[r2SCAN meta-GGA] BGa3NP3 [Cm]: a-axis lattice constant = 7.073 Å, unit-cell parameter b = 7.121 Å, c-axis lattice parameter = 5.987 Å, crystallographic density D_x = 4.392 g/cm3, average distance from each atom to its closest neighbor = 1.918 Å, lattice parameter β (conventional cell) = 124.9 deg
[optPBE-vdW] MnFe4PtNi2 [Cm], (010) surface, 6.8 Å film: density of states within about 0.2 eV of the Fermi energy = 0.991 states/eV per atom, spin polarisation in the vicinity of the Fermi level = -49.52 %, largest local magnetic moment (spin contribution) = 3.943 μ_B
[HSE06 hybrid DFT] AgGaS2 (AGS) [Pmn21], (010)-oriented surface, 15.8 Å film: calculated band gap E_g = 0.98 eV; vs measured: bulk AgGaS2 (I-42d): band gap = 2.7 eV (77 K, photoluminescence excitation)
[r2SCAN meta-GGA] FeGa3Sc4(110) surface [P4/mmm], 9.1 Å film: specific surface energy = 1.29 J m-2
[r2SCAN meta-GGA] KLi2SbSe4 [I-42m], Br substituting for Se, 1 in 16: total magnetic moment per cell = 0.999 μ_B, largest local magnetic moment (spin contribution) = 0.186 μ_B
[PET-OMat-S (machine-learned potential)] Al6CoFe4Ru [Cmmm]: maximum phonon frequency at Γ (simulation cell) = 370.5 cm⁻¹, mixing energy relative to Fe5CoAl6 and Ru5CoAl6 in the Cmmm structure = -5.158 meV per atom
[DFT-LDA] ordered Ga0.875Al0.125Te0.5Se0.5 [P3m1], neutral Ga monovacancy (V_Ga) (site 3 of 7), 48-atom cell, from the pure elements (remark: doubtful: it includes the strain energy of another functional's geometry): defect formation enthalpy ΔH_f = 1.68 eV
[EAM (force field)] Zr2Co2Al [Immm], (100) surface, 6.0 Å film: specific surface energy = 1.55 J m-2
[SCAN+rVV10] I4O3W2 [C2/m], ultrathin sheet, 2 layers: workfunction = 4.84 eV
[HSE06 hybrid DFT] B2 NiAl [Pm-3m], Be substituting for Ni, 1 in 16 (remark: doubtful): energy of substitution = 1.50 eV
[r2SCAN meta-GGA] Ag5Cu [Cm], (010) surface, 4.2 Å film: calculated band gap E_g = 0.00 eV
[PET-MAD-S 1.6 (machine-learned potential)] CdHg3ZnSe5 [Imm2]: Hill shear modulus = 16.37 GPa, Young's modulus (Voigt–Reuss–Hill average) = 44.22 GPa, Poisson's ratio (Hill) = 0.351, longitudinal acoustic velocity (polycrystalline average) = 3.199 km s⁻¹, transverse wave speed c_T in a polycrystalline solid = 1.535 km s⁻¹, θ_D from the mean sound velocity = 169.1 K
[r2SCAN+rVV10] AsB3N2 [P3m1]: density of states within about 0.4 eV of the Fermi energy = 0.077 states/eV per atom
[HSE06 hybrid DFT] RuTa5W4(110) surface [P4/mmm], 9.0 Å film: calculated band gap E_g = 0.00 eV
[r2SCAN meta-GGA] Mn4AlC2As [P-6m2] (remark: doubtful): volume = 11.4 Å³/atom
[GGA-PBEsol] AgS2Y [C2]: reciprocal of the direction-averaged inverse hole effective mass = 0.588 mₑ, Hill shear modulus = 27.38 GPa, Young's modulus (Voigt–Reuss–Hill average) = 73.33 GPa, Poisson's ratio (Hill) = 0.339, longitudinal acoustic velocity (polycrystalline average) = 4.698 km s⁻¹